Simulation summary

## half-Heusler titanium cobalt antimonide
PET-OMAD-S (machine-learned potential) results
V/N: 16.4 Å3/atom

## Cu2ZnSiS2Te2 (space group C2), +0.75% biaxial strain in the (001) plane
r2SCAN+D4+SOC results
V/N: 21.8 Å3/atom

## P2Sc (space group #191)
MS0 results
V/N: 17.0 Å3/atom

## BiSbSe2Te (space group #11)
r2SCAN+D3(BJ) results
V/N: 30.1 Å3/atom

## CKNO (space group #160)
LAK results
V/N: 18.9 Å3/atom

## CoNiGe4 (space group R-3m), at 7.5 GPa
hybrid DFT (HSE06) results
V/N: 14.0 Å3/atom

## NbRhSn (space group F-43m)
DFT-PBEsol results
V/N: 19.1 Å3/atom
lab value: volume 19.21 Å³/atom (diffraction)

## Al2As7Ga3In2 (space group #160)
DFT-PBEsol results
V/N: 24.2 Å3/atom

## AlN2Sc (space group #160), uniaxially strained by +3% along [0001]
DFT-PBEsol results
V/N: 12.5 Å3/atom

## L12 Ni3Ti
DFT (r2SCAN) results
V/N: 11.4 Å3/atom
lab value: Ni3Ti (P63/mmc): volume 11.67 Å³/atom (diffraction)

## beta-tin (space group #141), uniaxially strained by +1.5% along [100]
DFT (r2SCAN) results
V/N: 27.7 Å3/atom
lab value: unstrained Sn (I41/amd): volume 27.06 Å³/atom (298 K, diffraction)

## AsPdRu (space group #129)
DFT (r2SCAN) results
V/N: 15.7 Å3/atom